| compound | space group | case | theory | remark | result | lab value |
|---|---|---|---|---|---|---|
| CaC2-type BaO2 | - | uniaxial [100] strain of +2%, laterally clamped | HSE06 | - | calculated band gap 3.70 eV | - |
| ScYAl2O6 | #121 | - | PBEsol | - | wavenumber of the lowest-lying optical phonon at the Brillouin zone centre (negative if imaginary) -236.3 1/cm; mean clamped-ion dielectric constant 4.669 | - |
| PbBi2TiO6 | #146 | +2% (0001) biaxial strain | MACE-MPA-0+D3(BJ) (machine-learned potential) | - | energy relative to the unstrained structure 7.408 meV per atom; mean in-plane stress σ∥ (positive = tensile) 4.033 GPa | - |
| Sn3PbSe4 | #221 | - | rev-vdW-DF2 | - | atomic volume 28.8 Å3/atom | - |
| rock-salt LaS | - | - | AM05 | - | density of states within about 0.2 eV of the Fermi energy 0.554 states/eV per atom; mean magnitude of the group velocity on the Fermi surface 7.124 10⁵ m/s | - |
| rock-salt HfN | - | - | AM05 | without LO-TO splitting | ω_max(Γ) 502 1/cm | - |
| TiMn4Al8 | #139 | sheared by +4.5% between the [110] and [001] axes | SevenNet-0 (machine-learned potential) | - | energy relative to the unstrained structure 3.422 meV per atom; τ 1.612 GPa | - |
| SnBiSbTe4 | - | atomically thin sheet, biaxial strain ε∥ = -1.5% | PET-OMAD-S (machine-learned potential) | - | wavenumber of the lowest-lying optical phonon at the Brillouin zone centre (negative if imaginary) 28.62 1/cm | - |
| Pb3Ge2Sn | #156 | - | PW91 | - | calculated band gap 0.00 eV | - |
| ZnO | P42/mnm | - | rev-vdW-DF2 | - | atomic volume 12.7 Å3/atom | ZnO (P63mc): volume = 11.90 Å³/atom (293 K, diffraction) |
| 1T-SnSe2 | P-3m1 | - | HSE06 | - | calculated lowest direct band-gap energy E_dir 1.389 eV | smallest direct gap = 1.62 eV (CdI2 type, single crystal, 300 K, forbidden direct transitions, optical absorption edge) |
| WNBr | - | atomically thin sheet | PBEsol | doubtful | E_vac − EF 5.26 eV | - |
| ZrS2 | P21/c | -0.8% biaxial strain in the (010) plane | PET-OMAD-S (machine-learned potential) | - | atomic volume 19.6 Å3/atom | - |
| ordered WS1.25Se0.75 | #156 | - | WC | - | calculated band gap 0.66 eV | - |
| AlB2N2P | #156 | - | PBE | - | electron effective mass m* 0.41 mₑ | - |
| Zr2NbN3 | I4/mmm | +1.5% uniaxial strain along [001] | PBE | - | a-axis length 3.197 Å; length of lattice vector c 13.87 Å; mass per unit volume 7.438 g/cc; average nearest-neighbor distance 2.242 Å; shortest Nb–neighbor distance in the first coordination shell 2.261 Å; first-shell Nb bond distance (max.) 2.332 Å | - |
| spinel Co3O4 | - | at 3 gigapascals | PET-OMat-S+D3(BJ) (machine-learned potential) | - | atomic volume 9.3 Å3/atom | Co3O4 (Fd-3m) at ambient pressure: volume = 9.43 Å³/atom (296 K, diffraction) |
| ZrTi4N5 | R-3m | +2% uniaxial strain along [0001] | PBEsol | - | atomic volume 9.9 Å3/atom | - |
| NiIn2SnO6 | #187 | +3.6% (0001) biaxial strain | LAK | - | calculated band gap 0.00 eV | - |
| Co2GeSi | P21/m | - | LDA | doubtful: it includes the strain energy of another functional's geometry | formation energy -0.45 eV per atom | - |
| rock-salt AgCl | Fm-3m | +3% shear strain between [001] and [110] | PBE | - | average nearest-neighbor distance 2.809 Å; shortest Cl–neighbor distance in the first coordination shell 2.809 Å; first-shell Cl bond distance (max.) 2.809 Å | - |
| ordered Hg0.5Zn0.5Te | #186 | - | Stillinger-Weber (force field) | - | Voigt–Reuss–Hill shear modulus 17.08 GPa; E_Hill 45.82 GPa; C11 77.63 GPa; C12 38.71 GPa; C13 32.90 GPa; C33 69.34 GPa | - |
| RuNi3Si8 | #123 | - | MACE-MPA-0 (machine-learned potential) | - | Voigt–Reuss–Hill shear modulus 40.76 GPa; E_Hill 113.1 GPa; C11 216.6 GPa; C12 126.0 GPa; C13 154.0 GPa; C33 207.1 GPa | - |
| ordered CaW0.5Mo0.5O4 | #5 | uniaxial [010] strain of -3.6%, laterally clamped | PBE | - | hole effective mass mh* harmonically averaged over directions 3.323 mₑ; energy relative to the unstrained structure 4.949 meV per atom; uniaxial stress (tension positive) -2.692 GPa | - |
| IrCuHg2 | #123 | - | LAK | - | density of states within about 0.2 eV of the Fermi energy 0.377 states/eV per atom; mean magnitude of the group velocity on the Fermi surface 7.137 10⁵ m/s | - |
| SrAl2ZrO6 | #155 | - | PBE | - | atomic volume 10.5 Å3/atom | - |
| Hf3Nb3CrN7 | #8 | +1.5% (010) biaxial strain | SCAN | - | density of states within about 0.4 eV of the Fermi energy 0.251 states/eV per atom; energy relative to the unstrained structure 7.595 meV per atom; mean in-plane stress σ∥ (positive = tensile) 7.039 GPa | - |
| Mg2Pt2TlHgSi2 | #156 | +2.4% (0001) biaxial strain | PBE | - | strain along the (0001) plane normal -2.228 % | - |
| Pt5Pd3Si8 | #6 | uniaxial [001] strain of +2%, laterally clamped | PBEsol | - | average nearest-neighbor distance 2.431 Å; shortest Pt–neighbor distance in the first coordination shell 2.420 Å; first-shell Pt bond distance (max.) 2.957 Å | - |
| TiTaTe4 | #164 | - | LDA | - | density of states within about 0.2 eV of the Fermi energy 0.589 states/eV per atom | - |
| GeS2 | #137 | -1.5% (001) biaxial strain | LDA | - | atomic volume 20.6 Å3/atom | unstrained GeS2 (I-42d): volume = 22.88 Å³/atom (diffraction) |
| RbTl2Bi | #225 | lattice parameters set to KTl2Bi values | PBEsol | - | wavenumber of the lowest-lying optical phonon at the Brillouin zone centre (negative if imaginary) 61.92 1/cm | - |